GeBiSbS4 (R3m, #160) by optB88-vdW -> atomic volume 23.8 Å^3/atom
rock-salt scandium nitride by PBE -> atomic volume 11.5 Å^3/atom [expt.: volume 10.94 Å³/atom (diffraction)]